First-principles data

| compound | symmetry | system | functional | result |
|---|---|---|---|---|
| TlGa3(BO3)4 | P21/c | - | HSE06 | computed VBM–CBM gap 4.65 eV |
| ScAu3Zn2 | P-3m1 | - | r2SCAN | cell volume per atom 17.0 A^3/atom |
| KHg2I | Cmcm | - | r²SCAN+rVV10 | density 6.74 g/cm³; decomposition energy (negative if stable) 88 meV/atom; cohesion energy 1.71 eV per atom |
| CaPbMgTe3 | P3m1 | hydrogen interstitial (H_i) | r²SCAN+rVV10, against HSE06's band edges | donor ionization energy 1.03 eV; acceptor level above the VBM 0.56 eV; distance of the deepest charge transition level from the closer band edge 0.56 eV; defect formation energy of interstitial hydrogen in the +1 charge state for E_F at the top of the valence band 1.40 eV |
| Zr3Ni2Si3 | Cmcm | - | r2SCAN | bulk elastic modulus 168 GPa |
| La4PdO7 | C2/m | - | HSE06 | formation energy per atom -3.05 eV per atom |
| LiBiO2(OH)2 | P1 | - | r²SCAN+D4 | density 5.64 g/cm³; decomposition energy (negative if stable) 27 meV/atom |
| NaGaSe2 | I4/mcm | - | HSE06 | computed direct band gap 2.79 eV; computed energy gap including spin-orbit interaction 2.61 eV |
| WRe16OsAs42(110) surface | Cm | - | r²SCAN+rVV10 | surface energy per unit area 1.14 J/m^2 |
| α-zirconium monosilicide(210) surface | - | - | PBEsol | electron work function 4.19 eV |
| ordered Hf0.875Ti0.125O2 | P-1 | - | r2SCAN | bulk elastic modulus 203 GPa |
| SrCa3Lu8O16 | Pmn21 | - | an estimate of Ce³⁺'s light (r²SCAN+U ΔSCF and a learned potential's force constants, scaled to measurement) | estimated photon energy of 5d → 4f emission from trivalent cerium 2.61 eV |